Calculated properties

tetragonal Ag2Se (silver selenide) (space group #139), biaxial ε∥ = +1%, (001) plane by PBE => lattice constant a 4.605 Å, lattice constant c 6.312 Å, density 7.311 g/cm³, mean distance to the nearest neighbour 2.791 Å, shortest distance from Ag to its first shell of neighbours 2.791 Å, longest distance from Ag to its first shell of neighbours 2.791 Å [experiment: unstrained Ag2Se (orthorhombic, P212121): density = 8.2 g/cm³]
Ga2SeS (space group P3m1), +2% uniaxial strain along [1-100] by PBE+D3(BJ) => lattice constant a 3.746 Å, lattice constant c 15.54 Å, density 4.460 g/cm³, mean distance to the nearest neighbour 2.421 Å, shortest distance from S to its first shell of neighbours 2.385 Å, longest distance from S to its first shell of neighbours 2.402 Å
tetragonal barium manganese antimonide (BaMnSb2) (space group #139), uniaxial strain ε = +1.5% along [110] by PBEsol => lattice constant a 4.413 Å, lattice constant c 23.96 Å, density 6.204 g/cm³, mean distance to the nearest neighbour 2.999 Å, shortest distance from Ba to its first shell of neighbours 3.524 Å, longest distance from Ba to its first shell of neighbours 3.906 Å [experiment: unstrained BaMnSb2 (D023, I4/mmm): a = 4.53, c = 24.34 Å]
tetragonal tantalum tungsten carbide (Ta3W2C5) (space group #139), P = 6 GPa by PBE => lattice constant a 3.119 Å, lattice constant c 22.11 Å, density 14.98 g/cm³, mean distance to the nearest neighbour 2.196 Å, shortest distance from Ta to its first shell of neighbours 2.185 Å, longest distance from Ta to its first shell of neighbours 2.245 Å
tetragonal strontium iron vanadium oxide (Sr4FeV2O10) (space group #139) by PBE+U => lattice constant a 3.927 Å, lattice constant c 28.18 Å
ZrPtP2Cl2 (space group Pm), +1% uniaxial strain along [100] by PBE+D3(BJ) => lattice constant a 4.495 Å, lattice constant b 3.904 Å, lattice constant c 7.111 Å, density 5.586 g/cm³, mean distance to the nearest neighbour 2.391 Å, shortest distance from P to its first shell of neighbours 2.291 Å
tetragonal ordered Ge0.125Si0.875 (space group #115) by PBE => lattice constant a 3.892 Å, lattice constant c 10.98 Å, density 2.688 g/cm³, mean distance to the nearest neighbour 2.376 Å
Fe2Pb2O7 (space group Ima2) by PBE+U => lattice constant a 10.55 Å, lattice constant b 7.717 Å, lattice constant c 6.920 Å
CdSnSiGeO7 (space group P1), -2.4% uniaxial strain along [010] by r2SCAN => lattice constant a 4.800 Å, lattice constant b 5.355 Å, lattice constant c 5.554 Å, density 5.399 g/cm³, mean distance to the nearest neighbour 1.753 Å, shortest distance from O to its first shell of neighbours 1.609 Å
trigonal tungsten hafnium telluride (WHfTe4) (space group #156) by rev-vdW-DF2 => lattice constant a 3.748 Å, lattice constant c 13.69 Å, density 8.700 g/cm³, mean distance to the nearest neighbour 2.813 Å, shortest distance from Te to its first shell of neighbours 2.773 Å, longest distance from Te to its first shell of neighbours 2.856 Å
lead tin chloride (PbSnCl4), two-dimensional (2D) nanosheet, +4% uniaxial strain along the shortest lattice vector by PBE => lattice constant a 4.512 Å, lattice constant b 7.433 Å, mean distance to the nearest neighbour 2.901 Å, height between the outermost atoms 2.914 Å, shortest distance from Sn to its first shell of neighbours 2.878 Å, longest distance from Sn to its first shell of neighbours 2.924 Å
trigonal Ag5AsInO6 (space group #149), biaxial ε∥ = +1.5%, (0001) plane by PBEsol => lattice constant a 5.649 Å, lattice constant c 6.311 Å, density 7.856 g/cm³, mean distance to the nearest neighbour 2.059 Å, shortest distance from In to its first shell of neighbours 2.203 Å, longest distance from In to its first shell of neighbours 2.203 Å
Sr3Ni2O5 (space group Immm), +2.4% biaxial strain in the (100) plane by PBE => lattice constant a 3.526 Å, lattice constant b 3.916 Å, lattice constant c 20.86 Å, density 5.306 g/cm³, mean distance to the nearest neighbour 2.144 Å, shortest distance from Ni to its first shell of neighbours 1.948 Å
tetragonal ordered Sn0.125Si0.375Ge0.5 (space group #115), uniaxial strain ε = -0.8% along [001] by PBE => lattice constant a 4.070 Å, lattice constant c 11.42 Å, density 4.332 g/cm³, mean distance to the nearest neighbour 2.464 Å, shortest distance from Ge to its first shell of neighbours 2.438 Å, longest distance from Ge to its first shell of neighbours 2.615 Å
tetragonal yttrium ruthenium silicide (YRu2Si2) (space group #139), P = 8 GPa by PBEsol => lattice constant a 4.081 Å, lattice constant c 9.343 Å, density 7.410 g/cm³, mean distance to the nearest neighbour 2.485 Å, shortest distance from Si to its first shell of neighbours 2.331 Å, longest distance from Si to its first shell of neighbours 2.417 Å [experiment: YRu2Si2 (ThCr2Si2-type body-centered tetragonal, I4/mmm) at ambient pressure: a = 4.158, c = 9.546 Å (quoted experimental structure)]
monoclinic ordered Ge0.75Si1.25C (space group #6), biaxial ε∥ = -0.8%, (100) plane by r2SCAN => lattice constant a 4.904 Å, lattice constant b 2.977 Å, lattice constant c 11.09 Å, density 4.172 g/cm³, mean distance to the nearest neighbour 1.926 Å, shortest distance from Si to its first shell of neighbours 1.834 Å
tetragonal barium lead zirconium oxide (BaPbZr2O6) (space group #123), biaxial ε∥ = +0.5%, (001) plane by PBE => lattice constant a 4.231 Å, lattice constant c 8.390 Å, density 6.888 g/cm³, mean distance to the nearest neighbour 2.277 Å, shortest distance from Pb to its first shell of neighbours 2.971 Å, longest distance from Pb to its first shell of neighbours 2.992 Å
orthorhombic zirconium nickel antimonide (ZrNiSb) (space group #62) by PBE => lattice constant a 6.752 Å, lattice constant b 4.187 Å, lattice constant c 7.642 Å
orthorhombic rubidium lanthanum zirconium oxide (RbLaZr2O6) (space group #38), biaxial ε∥ = +0.8%, (001) plane by PBE => lattice constant a 8.455 Å, lattice constant b 5.934 Å, lattice constant c 5.912 Å, density 5.630 g/cm³, mean distance to the nearest neighbour 2.207 Å, shortest distance from Zr to its first shell of neighbours 2.071 Å
trigonal intermetallic CoPtNi (space group #156), uniaxial strain ε = +0.75% along [11-20] by PBEsol => lattice constant a 2.617 Å, lattice constant c 6.200 Å, density 14.05 g/cm³, mean distance to the nearest neighbour 2.481 Å, shortest distance from Ni to its first shell of neighbours 2.412 Å, longest distance from Ni to its first shell of neighbours 2.648 Å
PtNi3Ge2Si2 (space group Pm), +2.4% biaxial strain in the (100) plane by PBEsol => lattice constant a 5.189 Å, lattice constant b 3.539 Å, lattice constant c 5.920 Å, density 8.744 g/cm³, mean distance to the nearest neighbour 2.332 Å, shortest distance from Ge to its first shell of neighbours 2.386 Å
orthorhombic magnesium gallium arsenide (MgGa2As2) (space group #65) by r2SCAN => lattice constant a 3.779 Å, lattice constant b 19.56 Å, lattice constant c 2.774 Å, density 5.079 g/cm³, mean distance to the nearest neighbour 2.596 Å
Tl2As2SnS6 (space group P-3) by PBEsol => lattice constant a 6.652 Å, lattice constant c 7.143 Å, density 5.276 g/cm³, mean distance to the nearest neighbour 2.453 Å [experiment: a = 6.68, c = 7.164 Å (diffraction), density = 5.24 g/cm³ (erniggliite, X-ray density)]
monoclinic lithium titanium chromium oxide (Li4TiCrO6) (space group #5) by PBE+U => lattice constant a 5.092 Å, lattice constant b 8.701 Å, lattice constant c 5.132 Å, β of the conventional cell 110.3 °